La2RuMnO6 (Fm-3m, No. 225); PET-OMat-S (machine-learned potential) (remark: without LO-TO splitting); maximum zone-center phonon frequency (no LO-TO splitting) 659 cm⁻¹
In5GaP6 (P3m1, No. 156); PET-OMat-S (machine-learned potential) (remark: without LO-TO splitting); maximum zone-center phonon frequency (no LO-TO splitting) 341 cm⁻¹
ZrTiVN3 (P3m1, No. 156); PET-OMat-S (machine-learned potential) (remark: without LO-TO splitting); maximum zone-center phonon frequency (no LO-TO splitting) 562 cm⁻¹
Hf2SnGeO8 (Cmmm, No. 65); DFT-PBEsol (remark: without LO-TO splitting); maximum zone-center phonon frequency (no LO-TO splitting) 781 cm⁻¹
Au3Cu (Pm-3m, No. 221), +1% uniaxial strain along [001]; DFT-PBEsol (remark: without LO-TO splitting); maximum zone-center phonon frequency (no LO-TO splitting) 168 cm⁻¹
Ba2SrHf3O9 (P4mm, No. 99), on the lattice of Ba2SrTi3O9; DFT-PBE (remark: without LO-TO splitting); maximum zone-center phonon frequency (no LO-TO splitting) 820 cm⁻¹
AgIn (P4/mmm, No. 123), -0.5% biaxial strain in the (100) plane; PET-OMat-S (machine-learned potential) (remark: without LO-TO splitting); maximum zone-center phonon frequency (no LO-TO splitting) 117 cm⁻¹
Hg2SeTe (R3m); PET-OMAD-S+D3(BJ) (machine-learned potential) (remark: without LO-TO splitting); maximum zone-center phonon frequency (no LO-TO splitting) 170 cm⁻¹
WMoS4 (P-6m2, No. 187); PBEsol+D3(BJ) (remark: without LO-TO splitting); maximum zone-center phonon frequency (no LO-TO splitting) 477 cm⁻¹
matlockite-type BaFI (P4/nmm, No. 129), +1.6% uniaxial strain along [100], other dimensions held; DFT-PBEsol (remark: without LO-TO splitting); maximum zone-center phonon frequency (no LO-TO splitting) 240 cm⁻¹
Sc3In2N5 (I4/mmm), -3% biaxial strain in the (001) plane; PET-OMat-S (machine-learned potential) (remark: without LO-TO splitting); maximum zone-center phonon frequency (no LO-TO splitting) 570 cm⁻¹
MgCdSTe (P3m1, No. 156), +3% biaxial strain in the (0001) plane, other dimensions held; PBE+D3(BJ) (remark: without LO-TO splitting); maximum zone-center phonon frequency (no LO-TO splitting) 327 cm⁻¹
K2PtBr4 (P4/mmm, No. 123), +0.8% biaxial strain in the (001) plane; DFT-PBE (remark: without LO-TO splitting); maximum zone-center phonon frequency (no LO-TO splitting) 219 cm⁻¹; vs observed: unstrained K2PtBr4 (P4/mmm): highest zone-centre phonon 232 cm⁻¹ (powder, far-infrared transmission)
Ta2SiGe (Pmmm, No. 47); DFT-PBEsol (remark: without LO-TO splitting); maximum zone-center phonon frequency (no LO-TO splitting) 360 cm⁻¹
Ga2Al2PSb3 (R3m, No. 160); MACE-MPA-0 (machine-learned potential) (remark: without LO-TO splitting); maximum zone-center phonon frequency (no LO-TO splitting) 401 cm⁻¹
Ga4Te3Se (P3m1, No. 156); PBE+D3(BJ) (remark: without LO-TO splitting); maximum zone-center phonon frequency (no LO-TO splitting) 291 cm⁻¹